Simulation summary

formula; symmetry; case; lab value; method; remark; result
ZnRh₂Ba₂; #166; (101̄0) biaxial strain, ε = +0.8%; -; PBEsol; -; "lattice constant a 4.428 angstrom; c 28.49 angstrom; density 5.590 g/cm³; average nearest-neighbor distance 2.699 angstrom; distance from rhodium to the closest atom in its first coordination shell 2.580 angstrom; d_max from Rh to its first coordination shell 2.877 angstrom"
WMoHfN₃; #44; at 2.5 GPa; -; HSE06; -; theoretical energy gap 0.00 eV
Cu₃Hg₅; #123; -; -; r2SCAN; -; "density 13.66 g/cm³; average nearest-neighbor distance 2.782 angstrom; lattice constant a 3.055 angstrom; mean bond length between the Hg site and its 12 nearest neighbours 3.016 angstrom"
HfTiZr2O2; P1; at 1.5 GPa; -; HSE03; -; mean atomic volume 14.7 Å^3/atom
ZnAs2; Pna21; -; ZnAs2 (P21/c): band gap = 0.9 eV (298 K); revPBE0; -; theoretical Eg^dir 2.550 eV
NiCoZr₂Si₂; #12; -; -; PET-OMat-S (machine-learned potential); -; "VRH shear modulus G 95.54 GPa; modulus of elasticity (Hill average) 238.6 GPa; νH 0.249; speed of sound (longitudinal, polycrystalline) 6.577 km s⁻¹; polycrystalline transverse sound velocity 3.803 km s⁻¹; Debye temperature (elastic) 510.5 K"
In₃Pd₂; #164; (101̄0) biaxial strain, ε = -3%; -; PBEsol; -; theoretical energy gap 0.00 eV
PtMn₃Fe₂; #164; (0001) biaxial strain, ε = -1.2%; -; revTPSS; -; "DOS within ~0.2 eV of EF 0.688 states/eV per atom; spin polarisation in the vicinity of the Fermi level 77.65 %; highest spin magnetic moment among all atomic sites 2.798 μ_B"
CdGeSe; P3m1; -; -; mBEEF; doubtful: it includes the strain energy of another functional's geometry; E_f 0.03 eV per atom
FeRhMnHf; #93; -; -; PBEsol; -; "density 11.54 g/cm³; average nearest-neighbor distance 2.605 angstrom; lattice constant a 6.087 angstrom; c 6.092 angstrom"
CdAgCe; #189; same cell size and shape as CeCuCd; -; PBEsol; -; "average nearest-neighbor distance 2.824 angstrom; mean bond length between the Ag site and its 9 nearest neighbours 2.885 angstrom"
Pd₄Fe₃; #12; -; -; PBEsol; -; bulk elastic modulus 192 GPa
Pt; Fm-3m; -; volume = 15.08 Å³/atom (diffraction); AM05; -; mean atomic volume 14.9 Å^3/atom
IrPd₃Ge₄; #12; -; -; PBEsol; -; minimum optical phonon frequency ω_min at the Γ point (imaginary modes negative) 49.92 cm^-1
PbNa₂F₂I₄; #139; -; -; HSE06; -; mean atomic volume 32.3 Å^3/atom
ordered Hf₀.₅Zr₀.₅OSe; #25; at 2.5 GPa; -; PBEsol; without LO-TO splitting; maximum zone-center phonon frequency (no LO-TO splitting) 506 cm^-1
WV₂HfO₁₀; #75; at 10 GPa; -; AM05; -; theoretical Eg^dir 1.188 eV
AgSc2AsSe2; I-4m2; -; -; r2SCAN; -; "density 4.285 g/cm³; average nearest-neighbor distance 2.602 angstrom; lattice constant a 4.323 angstrom; c 17.86 angstrom; mean bond length between the Sc site and its 4 nearest neighbours 2.610 angstrom"
SnPbMgTe₃; #156; uniaxial [0001] strain of +3%; -; LDA; -; "strain energy 3.960 meV per atom; uniaxial stress (+ tensile, − compressive) 1.544 GPa"
CdBr₂ (cadmium bromide); -; isolated sheet, uniaxially strained in-plane by +1%, normal to a shortest lattice vector; -; PBEsol; -; electron affinity 3.87 eV
Hf2Sn; I4/mcm; -; -; r2SCAN; doubtful; DOS within ~0.2 eV of EF 0.309 states/eV per atom
GaCa₂BaO₄F; #140; (001) biaxial strain, ε = -3%; -; PET-OMat-S (machine-learned potential); -; mean atomic volume 13.5 Å^3/atom
AlAs; I4/mmm; -; AlAs (F-43m): band gap = 2.13 eV (indirect); HSE06; -; theoretical energy gap 0.00 eV
CuFeBi; P4/nmm; +0.8% uniaxial strain along [001]; -; LDA; -; net spin moment 0.76 μB/atom
Si; Ia-3; +3% uniaxial strain along [110], other dimensions held; -; LDA; -; "strain energy 8.693 meV per atom; uniaxial stress (+ tensile, − compressive) 5.086 GPa"
Zr2SnTiTe8; C2/m; -; -; HSE06+D3(BJ); -; theoretical energy gap 0.00 eV
HgTe; P6422; -; -; WC; -; DOS within ~0.2 eV of EF 0.047 states/eV per atom
BiLa₄SbSe₂; #10; -; -; AM05; doubtful: it includes the strain energy of another functional's geometry; E_f -1.55 eV per atom
GaNi₂S₃; #8; chemically ordered, Cm; -; r2SCAN; -; E_f -0.59 eV per atom
CBrN; Pmmn; -0.8% biaxial strain in the (010) plane; -; HSE06+D3; -; "theoretical Eg^dir 6.515 eV; strain energy 0.472 meV per atom; mean in-plane stress σ∥ (positive = tensile) -0.275 GPa"
Ni4Sn3Sb; C2/m; -; -; r2SCAN; -; "density 8.702 g/cm³; average nearest-neighbor distance 2.555 angstrom; lattice constant a 10.09 angstrom; b 7.883 angstrom; c 8.498 angstrom; β (conventional cell) 126.4 °"
YFeC2; P4/nmm; -; -; PET-OMat-S (machine-learned potential); -; bulk elastic modulus 167 GPa